When orthorhombic MgY2Co2 (space group Immm) (1.5 GPa) is calculated with PBEsol, the unit cell dimension a is 4.149 Å, the lattice constant b is 5.552 Å, the lattice parameter c is 8.081 Å, the density is 5.708 g/cm³ and the average nearest-neighbour interatomic distance is 2.569 Å.

When monoclinic Cs4AuCuAs2 (space group C2/m) (8 GPa) is calculated with r2SCAN, the unit cell dimension a is 7.410 Å, the lattice constant b is 10.39 Å, the lattice parameter c is 5.844 Å, the density is 6.954 g/cm³, the average nearest-neighbour interatomic distance is 2.889 Å and the minimum first-shell distance around Cs is 3.450 Å.

When rhombohedral ordered In0.25Ga0.75As0.25Sb0.75 (space group R3m) (-4.5% (0001) biaxial strain) is calculated with r2SCAN, the unit cell dimension a is 4.138 Å, the lattice parameter c is 43.61 Å, the density is 5.886 g/cm³, the average nearest-neighbour interatomic distance is 2.562 Å, the minimum first-shell distance around As is 2.452 Å and the longest As bond length in the first coordination shell is 2.509 Å.

We ran r2SCAN on Ti4ZnInN2 (space group P-6m2) (-2% uniaxial strain along [1-100]) and found that its unit cell dimension a is 2.999 Å, its lattice parameter c is 13.71 Å, its density is 6.147 g/cm³, its average nearest-neighbour interatomic distance is 2.266 Å, its minimum first-shell distance around N is 2.057 Å and its longest N bond length in the first coordination shell is 2.087 Å.

When trigonal ScAl5N6 (space group P3m1) (-1.5% (0001) biaxial strain) is calculated with r2SCAN, the unit cell dimension a is 3.115 Å, the lattice parameter c is 15.43 Å, the density is 3.381 g/cm³, the average nearest-neighbour interatomic distance is 1.899 Å, the minimum first-shell distance around Al is 1.879 Å and the longest Al bond length in the first coordination shell is 1.897 Å.

When monoclinic strontium orthogermanate (Sr2GeO4) (space group P21/m) (6 GPa) is calculated with r2SCAN, the unit cell dimension a is 5.541 Å, the lattice constant b is 5.604 Å, the lattice parameter c is 6.928 Å, the density is 5.133 g/cm³, the average nearest-neighbour interatomic distance is 1.943 Å and the minimum first-shell distance around O is 1.740 Å.

When RuGa2 (space group Fddd) is calculated with r2SCAN, the unit cell dimension a is 4.728 Å, the lattice constant b is 8.189 Å, the lattice parameter c is 8.684 Å, the density is 9.503 g/cm³, the average nearest-neighbour interatomic distance is 2.558 Å and the minimum first-shell distance around Ru is 2.558 Å. As measured, RuGa2 (Fddd) has a = 8.19, c = 8.712 Å (orthorhombic TiSi2 type, ceramic, powder XRD, on the paper's own axes).

When otavite (cadmium carbonate) is calculated with r2SCAN, the unit cell dimension a is 4.964 Å, the lattice parameter c is 16.28 Å, the density is 4.944 g/cm³, the average nearest-neighbour interatomic distance is 1.494 Å, the minimum first-shell distance around Cd is 2.305 Å and the longest Cd bond length in the first coordination shell is 2.305 Å. In experiments on it, a = 4.923, c = 16.287 Å (calcite type) and the density is 5.0265 g/cm³ (calcite type (otavite), 299 K, X-ray diffraction).

When tetragonal ordered Cd0.8Hg0.2S (space group I-4m2) is calculated with HSE06, the unit cell dimension a is 4.168 Å, the lattice parameter c is 29.45 Å, the density is 5.261 g/cm³ and the average nearest-neighbour interatomic distance is 2.550 Å. Experiment gives Cd0.8Hg0.2S (phase not stated) a density of 5.492 g/cm³ (orthorhombic, calculated from X-ray cell).

We ran r2SCAN+D3(BJ) on SiSSe (space group P21/c) and found that its unit cell dimension a is 6.661 Å, its lattice constant b is 7.676 Å, its lattice parameter c is 6.171 Å, its density is 3.083 g/cm³, its average nearest-neighbour interatomic distance is 2.181 Å and its angle β between the conventional lattice vectors a and c is 108.2 degrees. Measurements on SiSSe (phase not stated) find a density of 2.63 g/cm³ (orthorhombic, shock-synthesised).

When MgMo2O4 (space group Fd-3m) (at 9 GPa) is calculated with r2SCAN, the unit cell dimension a is 8.414 Å, the density is 6.249 g/cm³, the average nearest-neighbour interatomic distance is 1.911 Å, the minimum first-shell distance around Mo is 2.094 Å, the longest Mo bond length in the first coordination shell is 2.094 Å and the relative volume change is -3.786 %.

When fluorite cadmium fluoride (space group Fm-3m) is calculated with PBEsol, the unit cell dimension a is 5.393 Å, the density is 6.369 g/cm³ and the average nearest-neighbour interatomic distance is 2.335 Å. In the lab, it shows a = 5.389 Å (fluorite) and a density of 6.33 g/cm³ (298 K).

When LiNbO3-type ZnTiO3 (space group R3c) (-0.8% uniaxial strain along [1-100]) is calculated with r2SCAN, the unit cell dimension a is 5.057 Å, the lattice parameter c is 13.78 Å, the density is 5.235 g/cm³, the average nearest-neighbour interatomic distance is 1.886 Å, the minimum first-shell distance around O is 1.852 Å and the longest O bond length in the first coordination shell is 2.251 Å. Experiment gives unstrained ZnTiO3 (R3c) a = 5.095, c = 13.718 Å (powder X-ray diffraction). Experiment gives unstrained ZnTiO3 (R-3) a density of 5.12 g/cm³ (298 K).

We ran r2SCAN on monoclinic calcium metaniobate (CaNb2O6) (space group C2/m) and found that its unit cell dimension a is 9.993 Å, its lattice constant b is 3.816 Å, its lattice parameter c is 7.229 Å, its density is 4.310 g/cm³, its average nearest-neighbour interatomic distance is 1.914 Å and its angle β between the conventional lattice vectors a and c is 115.9 degrees. In experiments on CaNb2O6 (orthorhombic, Pbcn), the density is 4.7 g/cm³ (single crystal, directly measured, not X-ray, direct density measurement).

We ran r2SCAN on trigonal ordered AlAs0.5Sb0.5 (space group P3m1) (0.5 GPa) and found that its unit cell dimension a is 4.168 Å, its lattice parameter c is 6.887 Å, its density is 4.016 g/cm³, its average nearest-neighbour interatomic distance is 2.516 Å, its minimum first-shell distance around Al is 2.467 Å and its longest Al bond length in the first coordination shell is 2.667 Å.

We ran r2SCAN on PtAl (space group P2/m) and found that its unit cell dimension a is 3.028 Å, its lattice constant b is 3.082 Å, its lattice parameter c is 3.090 Å, its density is 12.79 g/cm³, its average nearest-neighbour interatomic distance is 2.656 Å and its average distance between Pt and its 8 nearest neighbours is 2.656 Å. When PtAl (P213) is measured, the density is 12.8 g/cm³ (X-ray).